NiBi3 (Pnma): theory against experiment

Debye temperature. Calculations give 126 K with r²SCAN+rVV10. Experiment gives 144 K (orthorhombic Pnma, calorimetric, specific heat) and 128 K (from the low-temperature heat capacity, on a polycrystal).

Density. Calculations give 11.14 g/cm³ with revTPSS, 11.2 g/cm³ with GGA-PBEsol, 10.9 g/cm³ with r²SCAN+rVV10 and 10.31 g/cm³ with r²SCAN. In the lab it is 10.9 g/cm³ (single crystal, X-ray density, X-ray diffraction).

Formation energy. Calculations give 0.026 eV/atom with r²SCAN, -0.08 eV/atom with revTPSS, 0.011 eV/atom with r²SCAN+rVV10 and -0.052 eV/atom with MACE-MPA-0 (machine-learned potential). In the lab it is -8.001 kJ/mol, or -0.02073 eV/atom (formation enthalpy, 298.15 K, solution calorimetry in liquid Bi).